Computed values

1. MgCuInTe₃(0 1 0) surface (space group Cm), slab thickness = 8.9 Å: PET-OMat-S (machine-learned potential) specific surface energy 0.3 J m-2
2. MgAu₄Zn₂Al(10-10) surface (space group R-3m), slab thickness = 5.2 Å: HSE computed bandgap 0.0 eV
3. Ti4Ni7AgAl4 (space group P-43m): r²SCAN+rVV10 computed bandgap 0.0 eV
4. Fe₃Pt₂Ni(1 1 0) surface (space group P4/mmm), slab thickness = 3.7 Å: HISS computed bandgap 0.0 eV
5. Sc4ZrAg5 (space group P4/mmm): PET-OMat-S (machine-learned potential) wavenumber of the lowest-lying optical phonon at the Brillouin zone centre (negative if imaginary) 46.83 cm^-1
6. Pd₂SeS₃(1 0 0) surface (space group P2₁), slab thickness = 11.5 Å: rev-vdW-DF2 density of states N(E) averaged over approximately EF ± 0.2 eV 0.371 states/eV per atom
7. Ba₂VN₃ (space group Cmcm), neutral Vac(Ba) center, supercell size: 36 atoms: r²SCAN average displacement of first-nearest-neighbor atoms away from the defect site 0.213 angstrom, greatest distance moved by any host atom 0.891 angstrom
8. post-perovskite magnesium metagermanate (space group Cmcm), Co(Ge) center, substitution level 1/6: LDA+U total magnetization of the cell 3 μB, largest on-site spin moment 2.468 μB
9. Ba₂MgRuO₆ (space group Fm-3m), Os(Ru) center, substitution level 1/4: PBEsol+DMFT (remark: not the ground state) largest long-lived d-shell local moment in the paramagnetic state 1.899 μB, maximum instantaneous local moment of a d shell 2.359 μB
10. Sr₂CaMg₃ (space group P4/mmm): TASK computed bandgap 0.0 eV
11. Ti₃FeRh₂(1 0 1) surface (space group P4/mmm), slab thickness = 5.6 Å: HSE (remark: doubtful) density of states N(E) averaged over approximately EF ± 0.2 eV 0.352 states/eV per atom
12. rutile MoO2 (space group P42/mnm), (101) surface, 5.2 Å film: r²SCAN density of states N(E) averaged over approximately EF ± 0.2 eV 0.285 states/eV per atom
13. 2H-elemental silicon(10-11) surface, H-terminated 10.3 Å slab: HSE computed Eg^dir 1.785 eV, excess energy per unit surface area vs. the bulk and free H₂ molecules 0.274 J m-2 [experiment: bulk Si (Fd-3m): smallest direct gap 3.5 eV (298 K, at zone centre)]
14. MgPd₂Ga (space group P4/mmm), neutral V(Ga) center, supercell size: 32 atoms: GGA-PBEsol density of states N(E) averaged over approximately EF ± 0.4 eV 0.387 states/eV per atom
15. Li2BaCd2Ge2 (space group R-3m), Pb substituting for Ge, 1 in 8: r²SCAN cell length a 4.636 angstrom, length of lattice vector c 26.38 angstrom, avg. dopant–NN distance (10 neighbors) 3.146 angstrom, ΔV_atom/V_atom 2.227 %
16. ZnMoN₂(11-20) surface (space group P6₃/mmc), slab thickness = 4.3 Å: HISS CBM depth below vacuum 4.0 eV
17. SrPd2GaSn (space group P4/nmm), (100) surface, 9.2 Å film: GGA-PBEsol WF 3.7 eV
18. NbMo₃S₂Se₆ (space group P3m1), neutral V(Mo) center (site 3 of 3), supercell size: 36 atoms: rMS-RPBEl density of states N(E) averaged over approximately EF ± 0.4 eV 0.404 states/eV per atom
19. Mg₃Cd₃Zn₂O₈ (space group Amm2), neutral Mg(Cd) center (site 2 of 2), 32 atoms per supercell, pure elements as reference: GGA-PBEsol energy of formation -3.2 eV
20. TiTa₂Mo₃(1 1 0) surface (space group P4/mmm), slab thickness = 6.7 Å: GGA-PBEsol WF 4.7 eV
21. SnGeSe₃ (space group P2₁/c), neutral Ge(Sn) center, 40 atoms per supercell, pure elements as reference: r²SCAN+rVV10 energy of formation 0.7 eV
22. La6IrCoPt2 (space group R3), Y substituting for La (site 2 of 2), 1 in 24: r²SCAN cell length a 7.257 angstrom, avg. dopant–NN distance (4 neighbors) 2.861 angstrom, ΔV_atom/V_atom -0.661 %
23. CsNa₂Bi(1 1 0) surface (space group Fm-3m), slab thickness = 5.7 Å: GW (G₀W₀@PBEsol) computed bandgap 0.7 eV
24. CuSn₄(1 0 0) surface (space group P4/nbm), slab thickness = 12.6 Å: HSEsol+SOC computed bandgap 0.0 eV
25. Ta₅Nb₄Pd(1 1 0) surface (space group P4/mmm), slab thickness = 9.3 Å: HSE (remark: doubtful: it includes the strain energy of another functional's geometry) specific surface energy 2.4 J m-2
26. TiMoC₂ (space group R-3m), substitutional vanadium on the Mo site, substitution level 1/7: PET-OMAD-S (machine-learned potential) substitutional energy -1.0 eV
27. MnGe₂ (space group I4/mcm), Zn(Mn) center, substitution level 1/8: PBEsol+DMFT (remark: doubtful: the result may owe much to the strain of another method's geometry) largest long-lived d-shell local moment in the paramagnetic state 2.782 μB, maximum instantaneous local moment of a d shell 3.142 μB
28. FePt3Cu2 (space group Cmmm), (010) surface, 5.8 Å film: WC computed bandgap 0.0 eV
29. FrRbSb₃ (space group Fmmm), neutral Rb(Fr) center, supercell size: 30 atoms: HSE greatest distance moved by any host atom 0.079 angstrom
30. PbSn₅Se₆ (space group C2/m), neutral Fᵢ center, supercell size: 36 atoms: HSE computed ε(lowest unoccupied) − ε(highest occupied) 0.000 eV
31. X1-lutetium orthosilicate, Se(O) center (site 2 of 5), substitution level 1/20: HSE computed max. energy gap near EF 5.213 eV, computed ε(lowest unoccupied) − ε(highest occupied) 5.213 eV [experiment: undoped Lu2SiO5 (C2/c): optical gap 6.6 eV (8 K)]
32. Ga₄N₃P (space group I-42m): r²SCAN cell length a 4.764 angstrom, length of lattice vector c 9.401 angstrom